Simulation summary

Within LDA, zinc-blende ZnSe (110) (5.9 Å film) is found to have a CBM depth below vacuum of 4.0 eV. Experimentally, it has an electron affinity of 4.12 eV ((110) face, photoemission ionisation energy minus band gap).
The (010) surface of ScTaO4 (space group P-1) (10.2 Å film) was studied in PBEsol, where its ionisation energy equals 3.7 eV.
Within revPBE, a neutral W-on-Ta antisite defect (W_Ta) (site 1 of 2) in C4MoTa2W (space group No. 38) (24-atom cell) is found to have a DOS within ~0.4 eV of E_F of 0.480 states/eV per atom.
Within LDA, neutral interstitial S (S_i) in ordered Zr0.5Ti0.5S2 (space group No. 164) (under +1% of biaxial strain in the (0001) plane, 24-atom cell, from the pure elements) (remark: doubtful: it includes the strain energy of another functional's geometry) is found to have a defect formation energy of 0.5 eV.
RuFe2Co2Ni (space group I4mm) was studied in PET-OMat-S (machine-learned potential), where its V/N equals 12 Å3/atom.
Ag on the Si site (Ag_Si) in β-cristobalite silica (space group No. 122) (1 in 8) was studied in HSE06@PBE, where its theoretical max. energy gap near E_F equals 4.465 eV, its theoretical electronic gap between occupied and empty levels equals 1.578 eV, its total spin magnetic moment of the cell equals 3 μ_B and its maximum site-projected spin moment equals 0.827 μ_B. As measured, undoped SiO2 (phase not stated) has a band gap of 9.0 eV (indirect).
Within PBEsol, Ga3Y (space group No. 194) (remark: doubtful) is found to have a DOS within ~0.2 eV of E_F of 0.239 states/eV per atom.
AsGa3N2 (space group No. 119) was studied in PBE (remark: doubtful: it includes the strain energy of another functional's geometry), where its formation enthalpy equals -0.1 eV/atom.
AuBr3Rb (010) (space group No. 12) (14.9 Å film) was studied in PBE, where its theoretical min. direct gap equals 0.942 eV.
Within vdW-DF2, a sheet of SSeTi (space group No. 156) (1 layer) is found to have a DOS within ~0.2 eV of E_F of 0.238 states/eV per atom.
tantalum pentoxide (100) (space group No. 59) (9.6 Å film) was studied in PBE, where its ionisation energy equals 6.1 eV.
delta-titanium hydride (110) (10.8 Å film) was studied in r2SCAN, where its specific surface energy equals 1.7 J m⁻².